First-principles data

Within DFT-PBE, In3PAs2 [C2, no. 5] (C2 order with 50% unlike pairs) is found to have a mean atomic volume of 28.8 Å³/atom. PbHfCO [P3m1, no. 156] (at 6 GPa) was studied in rev-vdW-DF2, where its mean atomic volume equals 17.4 Å³/atom. Within optB88-vdW, intermetallic RuNi [R-3m, no. 166] (+2% biaxial strain in the (0001) plane) is found to have a mean atomic volume of 12.9 Å³/atom. Within PET-MAD-S 1.6 (machine-learned potential), Mg4Se3Te [P3m1] (+0.8% uniaxial strain along [1-100]) is found to have a mean atomic volume of 28.2 Å³/atom. TiMoSeTe3 [P3m1] was studied in rev-vdW-DF2, where its mean atomic volume equals 25.0 Å³/atom. ordered W0.25Mo0.75S2 [Pmm2, no. 25] (+3% biaxial strain in the (010) plane) was studied in GFN1-xTB (tight binding) (remark: doubtful: it relaxed to a cell whose proportions differ from the given one's by over 8%), where its mean atomic volume equals 18.5 Å³/atom. ordered Cd0.5Mg2.5Sb2 [P-42m, no. 111] was studied in SevenNet-0 (machine-learned potential), where its mean atomic volume equals 29.7 Å³/atom. Within DFT-PBE, the lithium iridium osmium oxide Li2IrOsO6 [R-3, no. 148] is found to have a mean atomic volume of 10.1 Å³/atom. Within DFT-PBE, the terbium cobalt germanide Tb3Co4Ge4 [Fmm2, no. 42] is found to have a mean atomic volume of 17.4 Å³/atom. Al3PAsSb [Imm2] was studied in DFT-PBEsol, where its mean atomic volume equals 23.9 Å³/atom. cupric selenide (CuSe) [F-43m, no. 216] was studied in r2SCAN+D3(BJ), where its mean atomic volume equals 19.8 Å³/atom. Experiment gives CuSe (P63/mmc) a volume of 19.31 Å³/atom (diffraction). Within rev-vdW-DF2, InB5As6 [Amm2, no. 38] (at 6 GPa) is found to have a mean atomic volume of 17.2 Å³/atom.